DFT results

Pt3CaBaO8 in R3m, no. 160
functional: LDA
volume: 13.9 Å³/atom

NiAs-type TiS, uniaxial strain ∥ [11-20]: -1.5%
functional: PBEsol
volume: 14.2 Å³/atom
experiment: unstrained TiS (P63/mmc): volume = 15.18 Å³/atom (diffraction)

rutile TiO2 in P42/mnm
functional: GFN1-xTB (tight binding)
volume: 9.3 Å³/atom
experiment: volume = 10.39 Å³/atom (diffraction)

AlAgSSe in Cc, no. 9
functional: MACE-MPA-0 (machine-learned potential)
volume: 23.6 Å³/atom

ordered In0.5Sc0.5N in P3m1, no. 156
functional: PBEsol
volume: 11.8 Å³/atom

Pd5B in I4/mmm, no. 139, uniaxial strain ∥ [110]: +1.2%
functional: PET-OMAD-S (machine-learned potential)
volume: 13.7 Å³/atom

rock-salt GeSe
functional: LDA
volume: 21.0 Å³/atom
experiment: GeSe (Pnma): volume = 22.91 Å³/atom (diffraction)

ordered In0.5Al0.5As0.5Sb0.5 in Pmm2, no. 25
functional: LDA
volume: 27.8 Å³/atom

CdCo4O5 in I-4m2
functional: r²SCAN
volume: 12.5 Å³/atom

Y2AuP3 in P-6m2
functional: PBEsol
volume: 20.5 Å³/atom

ordered Hf0.25Zr0.5Ti0.25Si in Pm, no. 6
functional: PET-OMat-S (machine-learned potential)
volume: 16.9 Å³/atom

CsCl in Pm-3m, no. 221, under biaxial strain of -3% in the (110) plane
functional: PBE
volume: 35.7 Å³/atom
experiment: unstrained CsCl (Pm-3m): volume = 34.84 Å³/atom (diffraction)

trigonal Se, under biaxial strain of -3.6% in the (0001) plane
functional: MACE-MPA-0+D3(BJ) (machine-learned potential)
remark: doubtful: it relaxed to a cell whose proportions differ from the given one's by over 8%
volume: 27.5 Å³/atom
experiment: unstrained Se (P3121): volume = 26.10 Å³/atom (diffraction)

ordered InP0.6As0.4 in I-4m2, no. 119, uniaxial strain ∥ [100]: +1%
functional: PBE
volume: 27.8 Å³/atom

TiZnCu2Se4 in I-42m, no. 121
functional: PBE
volume: 22.9 Å³/atom

ordered Sn0.75Si0.25 in P-4m2, no. 115
functional: PET-OMAD-S (machine-learned potential)
volume: 30.6 Å³/atom

wolframite-type TaScO4 in P2/c, no. 13
functional: PBE
volume: 12.0 Å³/atom

Co3Al in Pmmn
functional: MACE-MPA-0 (machine-learned potential)
volume: 11.5 Å³/atom

Ge2Sc2S2Te3 in Cm, no. 8
functional: r²SCAN
volume: 26.4 Å³/atom

ordered Zr0.25Ti0.75Si in Pm, no. 6
functional: r²SCAN
volume: 15.5 Å³/atom

ScCa2BiO6 in P4/mmm
functional: RPBE
volume: 14.8 Å³/atom

AlLaO3 in I4/mcm, no. 140, uniaxial strain ∥ [001]: +3%
functional: PET-MAD-S 1.6 (machine-learned potential)
volume: 11.0 Å³/atom
experiment: unstrained AlLaO3 (Pm-3m): volume = 11.08 Å³/atom (diffraction)

ordered Ga1.5Al0.5BN3 in Amm2, no. 38
functional: rev-vdW-DF2
volume: 13.4 Å³/atom

ZnNi4O5 in Immm, no. 71, under biaxial strain of -1.5% in the (001) plane
functional: rigid-ion Morse (force field)
volume: 9.0 Å³/atom